| Compound | Space group | System | Method | Remark | E_vac − E_VBM [eV] | experiment |
|---|---|---|---|---|---|---|
| cubic boron nitride | - | (110) surface plane, 5.1 Å film | DFT (PBEsol) | - | 6.48 | - |
| ordered TiNiGe0.5Si0.5 | Pmn2_1 | (100) surface plane, 3.6 Å film | DFT-LDA | - | 4.74 | - |
| GaS (gallium monosulfide) | - | neutral gallium-on-sulfur antisite in a sheet, 36-atom cell | hybrid DFT (HSE06) | doubtful | 5.25 | - |
| Hg3B2O6 | R-3c | sheet, 2 layers | PBE+D3(BJ) | - | 6.59 | - |
| B1 yttrium mononitride | - | (001) surface plane, 7.3 Å film | DFT (r2SCAN) | - | 3.28 | - |
| ordered Sn0.5Ge0.5Se2 | - | 2D form | RPBE | - | 5.78 | - |
| aluminum yttrium oxide (AlYO3) | P3m1 | (11-20) surface plane, 6.6 Å film | DFT-LDA | - | 5.02 | - |
| ordered CdSe0.5Te0.5 | P3m1 | (11-20) surface plane, 9.1 Å film | DFT (r2SCAN) | - | 5.85 | - |
| α-germanium monoselenide | Pnma | 2D form, 1 layer | PBE0@PBE | - | 5.05 | GeSe (orthorhombic layered, Pnma): ionisation energy 5.48 eV (XPS) |
| Sb2Te3 | - | sheet | DFT (PBE) | - | 5.02 | - |
| CsInI2 | P-3m1 | (10-10) surface, 13.4 Å film | DFT (PBE) | - | 5.13 | - |
| indium gallium oxide (InGaO3) | R-3 | (0001) surface plane, 18.8 Å film | DFT (PBE) | - | 6.21 | - |
| ordered In0.5Ga0.5As | P3m1 | (11-20) surface plane, 10.3 Å film | DFT (PBE) | - | 4.97 | - |
| MgPb4SnS6 | P2/m | (110) surface, 7.2 Å film | DFT (PBE) | - | 5.07 | - |
| Ta2O5 | Pmmn | (010) surface, 13.0 Å film | DFT (PBEsol) | - | 5.64 | - |
| SnGe | P3m1 | (11-20) surface, 8.6 Å film, hydrogen-capped | DFT (r2SCAN) | - | 4.61 | - |